Simulation summary

r2SCAN+rVV10 run on Rb4N5(N3)I2 in Amm2 finished: mean atomic volume = 24.0 Å³/atom
r2SCAN+rVV10 run on InLa2Se4Cl in Pmc21 finished: mean atomic volume = 26.2 Å³/atom
r2SCAN+U run on Mn3NiCuO8 in R3m finished: mean atomic volume = 10.6 Å³/atom
r²SCAN run on CaKP3O9 in P-6c2 finished: mean atomic volume = 15.0 Å³/atom [expt.: volume = 14.88 Å³/atom (293 K, diffraction)]
r2SCAN+D4 run on Bi5Se2S3I5 in Cm finished: mean atomic volume = 34.0 Å³/atom
r2SCANh run on HgPbCs2F6 in Fm-3m finished: mean atomic volume = 20.7 Å³/atom
r2SCAN+rVV10 run on CsRaF3 in R3c finished: mean atomic volume = 25.5 Å³/atom
r2SCAN+U run on VMnNaO4 in R-3 finished: mean atomic volume = 14.4 Å³/atom [expt.: VMnNaO4 (Pnma): volume = 12.49 Å³/atom (293 K, diffraction)]
r2SCAN+U+rVV10 run on CsFeI4 in Pnma finished: mean atomic volume = 45.6 Å³/atom [expt.: CsFeI4 (P21/c): volume = 43.56 Å³/atom (diffraction)]
r²SCAN run on PdMg3 in Cmcm finished: mean atomic volume = 19.2 Å³/atom [expt.: PdMg3 (P63cm): volume = 19.39 Å³/atom (293 K, diffraction)]
r2SCAN+rVV10 run on FeCl4 in P2/m finished: mean atomic volume = 22.5 Å³/atom
r2SCAN+U run on MnPF7 in Imma finished: mean atomic volume = 13.9 Å³/atom